DFT results

ScSbSe2Te, As dopant on a Te site (As_Te) (next to 3 Sb) in a sheet, 1 of 6 replaced | AM05 (remark: doubtful) | work function φ 4.95 eV
ordered In0.75Ga0.25Se in Cm, 2D sheet, number of layers: 1 | r²SCAN+D3(BJ) (remark: doubtful) | electron affinity χ 4.13 eV
KIBr2 in R-3m, Se substituting for Br, 1 in 14 | LDA | computed widest gap in the density of states around EF 1.163 eV | computed occupied-unoccupied gap 0.000 eV
GaAl4P4As in R3m, neutral Ga-on-As antisite, 70-atom cell | GGA-PBEsol (remark: doubtful) | cell spin magnetic moment 0.213 Bohr magnetons | largest single-site spin moment (m_max) 0.022 Bohr magnetons
wolframite-type NbScO4 | r²SCAN+D3(BJ) | computed widest gap in the density of states around EF 4.008 eV | computed occupied-unoccupied gap 4.008 eV; vs experimental value: band gap = 4.8 eV (monoclinic wolframite-type, powder, UV-vis diffuse reflectance)
AuRa2O3 (010) surface in Immm, 8.9-Å-thick slab | HSE | electron affinity χ 1.30 eV
La2TiRh4Si3 in C222 | vdW-DF2 | N(E) within ~0.4 eV of EF 0.715 states/eV per atom
TlSbO4 (010) surface in Cmmm, 10.8-Å-thick slab | MS2 | computed E_gap 0.51 eV
TaTe2 in P-6m2, 2D sheet, 4-layer stack | HSE06+D3(BJ) | N(E) within ~0.2 eV of EF 0.718 states/eV per atom
Pt2ZnGe2 in P-3m1 | PET-OMAD-S (machine-learned potential) | c44 37.08 GPa | VRH Poisson's ratio 0.386 | speed of sound (longitudinal, polycrystalline) 3.841 km s⁻¹ | transverse sound velocity vt of the polycrystalline aggregate 1.655 km s⁻¹ | θD from the mean sound velocity 218.2 K
In2Cu2Sb in C2/m | MACE-MPA-0 (machine-learned potential) | cell volume per atom 21.0 Å^3/atom
Fe4Mn (0001) surface in R-3m, 12.1-Å-thick slab | WC | magnetic moment 1.97 μB/atom
AlCu3La2 in P6_3/mmc, neutral vacancy on the Cu sublattice (V_Cu), 36 atoms/cell | r²SCAN | mean radial shift ⟨Δr⟩ of the defect's first neighbours (negative if inward) 0.019 Å | maximum host-atom displacement Δr_max 0.247 Å
W3Si5C8 in Cm, neutral vacancy on the W sublattice (V_W) (site 2 of 3), 32 atoms/cell | vdW-DF (remark: doubtful: the average over energy may be far from the value at the Fermi level itself, and can even change the other way) | N(E) within ~0.4 eV of EF 0.186 states/eV per atom
Hf4CN3 in P4/mmm | MS0 (remark: doubtful: it includes the strain energy of another functional's geometry) | enthalpy of formation -1.61 eV atom⁻¹
Bi3SbSe3 in P2_1/m, Mg dopant on a Bi site (Mg_Bi) (next to 1 Sb and 5 Se), 1 of 12 replaced | GGA-PBEsol | substitution energy E_sub -0.76 eV
Li2BF5 in Fddd, Ge substituting for B, 1 in 4 | SOGGA | cell spin magnetic moment 1 Bohr magnetons | largest single-site spin moment (m_max) 0.369 Bohr magnetons
GaZnCa6 (100) surface in I4/mmm, 13.1-Å-thick slab | GGA-PBEsol | work function φ 2.96 eV
Co12MoTaTi2 in Fmm2 | PBEsol+DMFT | largest lasting magnetic moment of any d shell in the paramagnetic regime 0.512 Bohr magnetons | maximum instantaneous local moment of a d shell 1.785 Bohr magnetons | effective mass enhancement 1.758
Mg2ZrO4 in C2/m, neutral Zr vacancy, 42-atom cell, from the pure elements | LAK (remark: doubtful: it includes the strain energy of another functional's geometry) | formation enthalpy 17.18 eV
CuSbSe in Pnma, neutral Sb-on-Se antisite (Sb_Se), 24-atom host supercell, chemical potentials taken from the elemental phases | r²SCAN+SOC (remark: doubtful: it includes the strain energy of another functional's geometry) | formation enthalpy 0.95 eV
TaTe4I in P-1, 2D sheet, 2-layer stack | LDA | computed E_gap 0.52 eV
Ir2MnHf3 (110) surface in P4/mmm, 4.6-Å-thick slab | r²SCAN+rVV10 | magnetic moment 0.47 μB/atom
Rh2Mg in P6_3/mmc | HSE | N(E) within ~0.4 eV of EF 0.498 states/eV per atom
ordered Sc0.5In0.5N (11-20) surface in P3m1, 8.9-Å-thick slab | r²SCAN+D3(BJ)-ATM | electron affinity χ 3.27 eV
VCo2Si3 in R3m, (11-20) surface, 7.5 Å film | LDA | N(E) within ~0.2 eV of EF 0.675 states/eV per atom
Cu2Ca3O5 (010) surface in Immm, 3.8-Å-thick slab | HSE | computed min. direct gap 0.639 eV
NaHF2 (001) surface in Pnnm, 10.3-Å-thick slab | SCAN+rVV10 (remark: doubtful: it includes the strain energy of another functional's geometry) | surface energy γ 0.41 J m-2
gamma-TiAl in P4/mmm, Pb substituting for Al, 1 in 16 | r²SCAN | a-axis length 2.828 Å | lattice constant c 4.079 Å | ⟨d⟩ from the doped site to its 12 NNs 2.926 Å | change in average atomic volume 1.586 %
AlCd3Pt4 in Fmmm | SevenNet-0 (machine-learned potential) | cell volume per atom 16.9 Å^3/atom
Y4AsSe3 in I4/mmm, La dopant on an Y site (La_Y) (next to 2 As and 4 Se), 1 of 16 replaced | GGA-PBEsol | substitution energy E_sub -0.05 eV
SnNi2LuLa in Cmmm | GGA-PBEsol | enthalpy of formation -0.56 eV atom⁻¹